Calculated properties

When Ba₂ZrTiO₆ (Fm3̄m) is calculated with PBEsol, the computed minimum vertical band gap is 2.303 eV.
We ran r2SCAN on HfTiO₄ (P4̄m2) (under an applied pressure of 6 GPa) (remark: doubtful) and found that its hole effective mass (harmonic mean over directions) is 1.180 mₑ.
When hexagonal LaCl₃ (-0.8% (0001) biaxial strain) is calculated with PBEsol, the total (electronic + ionic) dielectric constant is 9.1. Measurements on unstrained LaCl3 (hexagonal, P63/m) find a static permittivity of 9.56 (single crystal, along c, 82 K, IR reststrahlen reflection fit).
When Zn₂SiGeN₄ (Pc) (+2% biaxial strain in (001), no Poisson relaxation) is calculated with PBEsol, the CBM effective mass is 0.24 mₑ.
When Be₅Sc (P6/mmm) (-1.5% (0001) biaxial strain) is calculated with r2SCAN, the volume is 10.2 A^3/atom.
When ReO3-type WO₃ (uniaxially strained by -3% along [110]) is calculated with r2SCAN (remark: doubtful), the CBM effective mass is 0.26 mₑ. When unstrained WO3 (P21/c) is measured, the electron mass is 0.9 m_e (298 K, approximate value).
When Sr2PbSnO6 (C2/m) is calculated with MACE-MPA-0 (machine-learned potential), the formation energy per atom is -2.12 eV atom⁻¹.
We ran PBEsol on Hf₂MnCo (I4/mmm) (remark: doubtful: the average over energy may be far from the value at the Fermi level itself, and can even change the other way) and found that its DOS near EF (about ±0.4 eV) is 0.656 states/eV per atom.
When GaAlSb₂ (P3m1) is calculated with MACE-MPA-0+D3(BJ) (machine-learned potential), the volume is 28.8 A^3/atom.
When NbW3Se8 (Imm2) (-4.5% uniaxial strain along [001]) is calculated with PBE+D3(BJ), the longest W–neighbour distance in the first coordination sphere is 2.546 angstrom and the average transverse strain is 0.857 %.
We ran LDA on 3C-SiC (F-43m) and found that its relative energy E_rel (reference: P3m1 structure) is -547.8 meV/atom.
We ran MACE-MPA-0 (machine-learned potential) on Nb₁₂Pt₂AgAl (P2/m) and found that its lowest zone-centre optic mode frequency (negative when imaginary) is 63.08 cm^-1.
When Nb₂SeTe₃ (P3m1) is calculated with rev-vdW-DF2, the elastic constant C33 is 48.65 GPa, the elastic constant C44 is 4.73 GPa and the Voigt-Reuss-Hill Poisson ratio ν_VRH is 0.320.
We ran r2SCAN on cristobalite-type BPO₄ (uniaxially strained by +1% along [100]) and found that its CBM effective mass is 0.56 mₑ.
When L10 FeNi (P4/mmm) (+2% (001) biaxial strain) is calculated with rSCAN, the volume is 11.3 A^3/atom. Experimentally, unstrained FeNi (P4/mmm) has a volume of 11.49 Å³/atom (diffraction).
When HfSi₂N₄ (R3m) (constrained to the GeSi₂N₄ lattice) is calculated with HSE06, the computed minimum vertical band gap is 3.628 eV.
When MgGeZn₂O₄ (Cm) is calculated with PBE (remark: doubtful), the hole effective mass (harmonic mean over directions) is 2.622 mₑ.
We ran MACE-MPA-0 (machine-learned potential) on YFe3AlSi (P63/mmc) and found that its bulk modulus B is 123 GPa.
We ran PBE on rutile TiO₂ (-3% biaxial strain in (001), no Poisson relaxation) and found that its computed minimum vertical band gap is 2.002 eV. As measured, unstrained TiO2 (rutile, P42/mnm) has a smallest direct gap of 3.2 eV.
We ran PBE0@PBE on wurtzite GaN (P63mc) and found that its computed minimum vertical band gap is 3.863 eV. In experiments on GaN (P63mc), the band gap is 3.4 eV (bulk).
We ran PET-OMAD-S+D3(BJ) (machine-learned potential) on pyrite-type RuS2 (Pa-3) and found that its lowest zone-centre optic mode frequency (negative when imaginary) is 179.7 cm^-1.
When GaInBN₃ (P3m1) is calculated with r2SCAN, the volume is 10.9 A^3/atom.
When CdInGaTe₄ (P222) is calculated with r²SCAN+rVV10, the computed bandgap is 0.97 eV.
We ran PET-OMat-S (machine-learned potential) on Co₅PdGe₂Si (Amm2) (under an applied pressure of 3 GPa) and found that its volume is 12.2 A^3/atom.